Computed values

According to PET-MAD-S 1.6 (machine-learned potential), wurtzite SiC ([0001] axis strained uniaxially by +1.2%) has a volume of 10.5 Å³ per atom. Measurements on unstrained SiC (P63mc) find a volume of 10.34 Å³/atom (diffraction).
At the GGA-PBEsol level, YAlN2 in P3m1, trigonal (+1% isotropic strain within the (0001) plane) shows a mean electron mass of 0.24 electron masses.